DFT results

Formula & Space group & System & Method & Remark & Result & measured \\
\hline
tetragonal Al4Co2AgRu & I4/mmm, No. 139 & - & DFT-HSE06 & without LO-TO splitting & ω_max(Γ) 400 cm^-1 & - \\
orthorhombic CuGe2P3 & Imm2, No. 44 & - & DFT-PBEsol & - & bulk modulus B_0 89 GPa & CuGe2P3 (alloy, F-43m): bulk modulus 86.7 GPa \\
rhombohedral Ta2TiW2C5 & R3m, No. 160 & in the Cr2TiTa2C5 lattice & rMS-RPBEl & doubtful & near-Fermi-level density of states (DOS, window half-width ≈ 0.2 eV) 0.355 states/eV per atom & - \\
cubic AlPtTa6 & Pm-3, No. 200 & - & r²SCAN+rVV10 & doubtful: it includes the strain energy of another functional's geometry & ΔE_f -0.3 eV per atom & - \\
orthorhombic NiCo2Fe5 & Cmm2, No. 35 & ε_[100] = -2%, uniaxial & DFT-r2SCAN & - & near-Fermi-level density of states (DOS, window half-width ≈ 0.2 eV) 0.677 states/eV per atom; spin polarisation near the Fermi level -61.15 %; largest on-site spin moment 2.724 Bohr magnetons & - \\
MoPt2-type VPt2 & Immm & - & DFT-r2SCAN & - & transverse wave speed c_T in a polycrystalline solid 2.692 km s⁻¹; Debye temperature derived from elastic moduli 368.0 K & - \\
monoclinic Sn2HgZnCu4Se6Te2 & Cm, No. 8 & ε_[010] = -3%, uniaxial & DFT-HSE06 & - & theoretical lowest direct band-gap energy E_dir 0.383 eV & - \\
orthorhombic Ni3Co3PdMn & Amm2, No. 38 & - & PET-OMat-S (machine-learned potential) & - & bulk modulus B_0 173 GPa & - \\
cubic RbK2AsF6 & Fm-3m, No. 225 & - & DFT-HSE06 & - & theoretical VBM–CBM gap 5.0 eV & - \\
orthorhombic USSe & Pnma, No. 62 & ε_[100] = +0.5%, uniaxial & rVV10 & - & theoretical VBM–CBM gap 0.0 eV & - \\
RuIr3O8 & Immm & - & DFT-r2SCAN & - & d_max from Ir to its first coordination shell 2.003 Å & - \\
tetragonal Cu2Mg2Sr & I4/mmm, No. 139 & - & DFT-PBEsol & - & ΔE_f 0.0 eV per atom & - \\